Simulation summary

Q: What does HSE06+D3 give for carbon tetraiodide [I-42m] (+1.6% uniaxial strain along [110])?
A: The length of lattice vector a is 6.509 Å, the lattice parameter c is 9.713 Å, the ρ is 4.194 g/cm³, the average nearest-neighbor distance is 2.151 Å, the shortest I–X distance (X in the first shell) is 2.151 Å and the distance from I to its farthest first-shell neighbor is 2.151 Å.
When unstrained CI4 (I-42m) is measured, a = 6.409, c = 9.558 Å. When unstrained CI4 (phase not stated) is measured, the density is 4.34 g/cm³.

Task: estimate the GGA-PBEsol result for ZnSc<sub>2</sub>GdN [P4/mmm] (at 2.5 GPa).
Answer: length of lattice vector a 4.348 Å, lattice parameter c 4.696 Å, ρ 6.109 g/cm³, average nearest-neighbor distance 2.389 Å, shortest Sc–X distance (X in the first shell) 2.174 Å and distance from Sc to its farthest first-shell neighbor 2.174 Å

Task: estimate the r²SCAN result for Pt5PbP [P4/mmm] (+2.4% biaxial strain in the (110) plane).
Answer: length of lattice vector a 3.995 Å, lattice parameter c 7.464 Å, ρ 16.93 g/cm³, average nearest-neighbor distance 2.541 Å, shortest P–X distance (X in the first shell) 2.449 Å and distance from P to its farthest first-shell neighbor 2.449 Å

Q: What does r2SCAN+D3(BJ) give for C<sub>2</sub>H<sub>4</sub>Sb<sub>4</sub> [P2<sub>1</sub>/c] (-1% biaxial strain in the (010) plane)?
A: The length of lattice vector a is 3.585 Å, the unit-cell parameter b is 16.63 Å, the lattice parameter c is 12.21 Å, the ρ is 4.849 g/cm³, the average nearest-neighbor distance is 1.908 Å and the shortest C–X distance (X in the first shell) is 2.135 Å.

Q: What does HSE06+D3 give for boron monoselenide [R-3m] (at 2 GPa)?
A: The length of lattice vector a is 3.217 Å, the lattice parameter c is 20.61 Å, the ρ is 4.845 g/cm³, the average nearest-neighbor distance is 1.873 Å, the shortest Se–X distance (X in the first shell) is 2.068 Å and the distance from Se to its farthest first-shell neighbor is 2.068 Å.

Task: estimate the r²SCAN result for WNb [Amm2].
Answer: length of lattice vector a 3.215 Å, unit-cell parameter b 4.569 Å, lattice parameter c 13.74 Å, ρ 13.66 g/cm³, average nearest-neighbor distance 2.760 Å and shortest Nb–X distance (X in the first shell) 2.758 Å

Task: estimate the r²SCAN result for B2 RuAl [Pm-3m].
Answer: length of lattice vector a 2.982 Å, ρ 8.015 g/cm³ and average nearest-neighbor distance 2.583 Å
When it is measured, a = 2.992 Å (diffraction) and the density is 7.95 g/cm³ (B2).

Task: estimate the rVV10 result for C<sub>8</sub>H<sub>12</sub>O<sub>4</sub> [P-1].
Answer: length of lattice vector a 5.666 Å, unit-cell parameter b 5.958 Å, lattice parameter c 6.181 Å, ρ 1.504 g/cm³ and average nearest-neighbor distance 1.129 Å

Q: What does r²SCAN give for Y<sub>6</sub>N<sub>5</sub>F [C2/m] (-1% biaxial strain in the (001) plane)?
A: The length of lattice vector a is 5.947 Å, the unit-cell parameter b is 10.29 Å, the lattice parameter c is 6.020 Å, the ρ is 5.946 g/cm³, the average nearest-neighbor distance is 2.362 Å and the shortest N–X distance (X in the first shell) is 2.316 Å.

Task: estimate the GGA-PBEsol result for MnPtIr<sub>3</sub> [R3m] (at 2.5 GPa).
Answer: length of lattice vector a 2.681 Å, lattice parameter c 32.69 Å, ρ 20.24 g/cm³, average nearest-neighbor distance 2.594 Å and ⟨d<sub>NN</sub>⟩ (Mn site, 12-fold coordination) 2.613 Å

Q: What does GGA-PBEsol give for Sc<sub>3</sub>C<sub>2</sub>Ge [P6<sub>3</sub>/mmc]?
A: The length of lattice vector a is 3.255 Å, the lattice parameter c is 19.75 Å, the ρ is 4.243 g/cm³, the average nearest-neighbor distance is 2.370 Å, the shortest Ge–X distance (X in the first shell) is 3.009 Å and the distance from Ge to its farthest first-shell neighbor is 3.255 Å.

Q: What does r²SCAN give for the neodymium rhodium germanide NdRh6Ge4 [No. 187] (pressure: 12 GPa)?
A: The length of lattice vector a is 7.037 Å, the lattice parameter c is 3.792 Å, the ρ is 10.74 g/cm³, the average nearest-neighbor distance is 2.490 Å, the shortest Ge–X distance (X in the first shell) is 2.431 Å and the distance from Ge to its farthest first-shell neighbor is 2.503 Å.
As measured, NdRh6Ge4 (P-6m2) at ambient pressure has a = 7.144 Å (single crystal, single-crystal X-ray diffraction).